First-principles data

1. NaBeP (P-6m2): LDA (remark: without LO-TO splitting) ω_max(Γ) 677 cm-1
2. Mg₃Zn₅S₅Se₃ (P3m1): PET-OMat-S+D3(BJ) (machine-learned potential) (remark: without LO-TO splitting) ω_max(Γ) 403 cm-1
3. SrCaZr₂O₆ (Imm2): PBEsol (remark: without LO-TO splitting) ω_max(Γ) 781 cm-1
4. Lu₆TeO₁₂ (R-3): HSE06 (remark: without LO-TO splitting) ω_max(Γ) 733 cm-1
5. orthorhombic PtSi (Pnma): PBEsol (remark: without LO-TO splitting) ω_max(Γ) 405 cm-1
6. Ca₄SnN₄ (P-1): r2SCAN (remark: without LO-TO splitting) ω_max(Γ) 632 cm-1
7. Y₂SiMoO₈ (I-4): PBEsol (remark: without LO-TO splitting) ω_max(Γ) 875 cm-1
8. HfZrSi2O8 (I-4): PBEsol (remark: without LO-TO splitting) ω_max(Γ) 874 cm-1 [experiment: HfZrSi2O8 (alloy, I41/amd): highest zone-centre phonon 1014 cm⁻¹ (Raman spectroscopy)]